First-principles data

* RbClF (I4/mmm): HSE06 calculated direct band gap 4.814 eV
* ordered Bi2Se1.5Te1.5 (R3m, #160), constrained to the Bi4S3Te3 lattice: rev-vdW-DF2 (remark: doubtful: the gap is so narrow that the bands may be crossed or inverted) calculated direct band gap 0.080 eV
* R-Nb2O5 (C2/m), +1.5% biaxial strain in the (100) plane: DD-r2SCANH calculated direct band gap 5.455 eV; vs measured: unstrained Nb2O5 (orthorhombic T-phase, Pbam): band gap 3.42 eV (powder, UV-vis spectroscopy)
* VTaP2O10 (P4mm, #99), pressurized to 2 GPa: r²SCAN calculated direct band gap 1.918 eV
* Sn2SrRb2S4 (C2/m, #12): HSE06 calculated direct band gap 1.474 eV
* In2GeCl6 (P-3m1, #164): HSE06 calculated direct band gap 2.929 eV
* Sn3O4 (P21/c): HSEsol calculated direct band gap 2.724 eV
* AlIn2ScN4 (I4/mmm, #139): CAM-B3LYP calculated direct band gap 5.536 eV
* TlBa2SbO6 (R-3, #148): LDA calculated direct band gap 0.831 eV
* YSiNO2 (Imma, #74): PBE0 calculated direct band gap 4.529 eV
* ScAu2LaO4 (C2/m, #12): GW (G0W0@r2SCAN) calculated direct band gap 3.645 eV
* C2N2Te (Cmce, #64): HSE06+D3 calculated direct band gap 4.254 eV, mh* (harmonic average over directions) 1.264 m0
* C8H12N4 (P-1, #2), pressurized to 1 GPa: HSE06+D3(BJ) calculated direct band gap 4.883 eV
* Mg5SrSe6 (C2/m, #12): vdW-DF2 calculated direct band gap 2.470 eV
* ZnSiSb2 (Pna21, #33): r²SCAN calculated direct band gap 0.675 eV
* calcium carbide (I4/mmm, #139), under biaxial strain of +4.5% in the (001) plane: GW (G0W0@LDA) calculated direct band gap 4.629 eV
* C7H6Bi2 (P21, #4): GW (G0W0@PBEsol) calculated direct band gap 2.459 eV
* PbSnO3 (C2/m), -1.5% biaxial strain in the (001) plane: LDA calculated direct band gap 2.026 eV; vs measured: unstrained PbSnO3 (Fd-3m): band gap 2.8 eV (powder, UV-vis diffuse reflectance)
* C7H10O5 (P1), at 1 GPa: revPBE0 calculated direct band gap 7.473 eV
* Al3Ga2AsSb4 (Cm, #8), +2% [010] uniaxial strain: HSE06 calculated direct band gap 1.048 eV, E_strain 3.369 meV/atom, uniaxial stress (tension positive) 1.754 GPa
* Cs2NaAsF6 (Fm-3m): HSE06 calculated direct band gap 6.039 eV
* Pb2Cd2Se3Te (P3m1, #156), constrained to the Cd2Hg2Se3Te lattice: LDA calculated direct band gap 1.235 eV
* CdBaH4F8 (F222, #22), constrained to the SrCdH4F8 lattice: HSE06 calculated direct band gap 8.247 eV
* PbHg2S2Se (C2): B3LYP calculated direct band gap 2.620 eV